Computed values

compound; space group; system; method; remark; result; observed
LiO; P-62m; N substituting for O (site 2 of 2), 1 in 18; HSE06; -; "calculated widest band gap in the vicinity of the Fermi level 1.477 eV; calculated ε(lowest unoccupied) − ε(highest occupied) 1.402 eV; total magnetization of the cell 1 Bohr magnetons; maximum local spin moment 0.469 Bohr magnetons"; undoped LiO (P63/mmc): optical gap = 3.0 eV (powder, 295 K, UV/Vis diffuse reflectance)
C3 Ta1 W2; P-6m2; neutral tantalum-on-tungsten antisite defect, 24-atom cell, chemical potentials of the pure elements; GGA-PBE; doubtful: it includes the strain energy of another functional's geometry; defect formation enthalpy ΔH_f 0.13 eV; -
NbWO4; P21/c; -; GGA-PBE; -; DOS within ~0.4 eV of E_F 0.942 states/eV per atom; -
As1 Bi1 Ga1 In1 (11-20); R3m; t_film = 6.6 Å; r2SCAN+D4; -; ionisation energy 4.67 eV; -